Q: What does HSE12 give for ZrTiCrN<sub>3</sub> (space group I4mm)?
A: The highest spin moment of any atom is 2.946 μ_B.

Q: What does GGA-PBEsol give for a (001) slab of GdP<sub>5</sub> (space group P2<sub>1</sub>/m) (10.4 Å thick layer)?
A: The highest spin moment of any atom is 6.986 μ_B.

Q: What does HISS give for a (11-20) slab of RhSrF<sub>6</sub> (space group R-3m) (7.2 Å thick layer)?
A: The highest spin moment of any atom is 0.703 μ_B.

Task: estimate the HSE result for a (110) film of Ti3Te4 (about 7 Å thick, with Se for the outermost Te).
Answer: highest spin moment of any atom 1.135 μ_B

Task: estimate the r²SCAN result for Mn substituting for Cu in CoAg2Cu (space group Pmm2) (12.5% Mn).
Answer: highest spin moment of any atom 4.139 μ_B

Q: What does HSE give for AmRbCO<sub>5</sub> (space group P6<sub>3</sub>/mmc)?
A: The highest spin moment of any atom is 3.348 μ_B.

Q: What does HISS give for a (100) slab of GaNi<sub>2</sub>AgF<sub>8</sub> (space group Cmmm) (10.0 Å thick layer)?
A: The highest spin moment of any atom is 1.829 μ_B.

Q: What does mBEEF give for Ni2V2O7 (space group C2/m)?
A: The highest spin moment of any atom is 1.657 μ_B.

In experiments on CuWO4 (P-1), the ordered moment is 0.67 μB (for Cu).
Task: estimate the r²SCAN result for triclinic CuWO4 (space group P-1) (remark: not the ground state).
Answer: highest spin moment of any atom 0.705 μ_B

Task: estimate the GGA-PBEsol result for ZrMnY<sub>2</sub>S<sub>6</sub> (space group R3).
Answer: highest spin moment of any atom 4.052 μ_B

Q: What does PBEsol+SOC give for GdCsS<sub>2</sub> (space group R-3m) (remark: doubtful)?
A: The highest spin moment of any atom is 6.734 μ_B and the magnitude of the largest atomic orbital magnetic moment is 0.032 μ_B.

Q: What does HSE give for MnK<sub>2</sub>H<sub>6</sub> (space group Fm-3m)?
A: The highest spin moment of any atom is 2.386 μ_B.